Simulation summary

Formula  Symmetry  System  Theory  Result  measured
FeB-type TiSi  Pnma  -  r2SCAN  cell volume per atom 15 Å³/atom  -
ordered Ga0.25Al0.75N  P-4m2, tetragonal  ε_biax = -3.6% in the (001) plane  sX-LDA  theoretical minimum vertical band gap 4.493 eV  Ga0.25Al0.75N (alloy, wurtzite, P63mc): band gap = 5.25 eV (film, 300 K, deep-UV photoluminescence)